{"formula": "Sr3GeO", "sg": "Imma, no. 74", "xc": "LDA", "volume [Å³/atom]": 24.0, "expt.": "Sr3GeO (Pnma): volume = 25.73 Å³/atom (diffraction)"}
{"formula": "HfS2", "sg": "Fd-3m, no. 227", "xc": "PET-OMat-S (machine-learned potential)", "volume [Å³/atom]": 23.2}
{"formula": "InAl3N4", "sg": "Amm2", "case": "-2.4% uniaxial strain along [100]", "xc": "PET-OMat-S (machine-learned potential)", "volume [Å³/atom]": 11.8}
{"formula": "Mo4ZnGaC2", "sg": "P-6m2, no. 187", "xc": "SOGGA11", "volume [Å³/atom]": 13.5}
{"formula": "Sn3Se2I2", "sg": "C2/m", "xc": "r2SCAN", "volume [Å³/atom]": 36.1}
{"formula": "La2Ir2Ni", "sg": "Immm, no. 71", "xc": "r2SCAN", "volume [Å³/atom]": 21.0}
{"formula": "Y2ScInN4", "sg": "Cmmm", "xc": "rVV10", "volume [Å³/atom]": 13.8}
{"formula": "Ta4Nb3", "sg": "I4/mmm, no. 139", "xc": "r2SCAN+SOC", "volume [Å³/atom]": 18.0}
{"formula": "TiGeSi", "sg": "Fdd2, no. 43", "xc": "r2SCAN", "volume [Å³/atom]": 14.9}
{"formula": "ordered Hg0.5Zn0.5S", "sg": "R3m, no. 160", "xc": "PBEsol", "volume [Å³/atom]": 22.1}
{"formula": "ordered Si0.5Ge0.5", "sg": "P-6m2, no. 187", "xc": "r2SCAN", "volume [Å³/atom]": 21.3}
{"formula": "BeCd3Se4", "sg": "I-42m", "xc": "PBEsol", "volume [Å³/atom]": 24.7}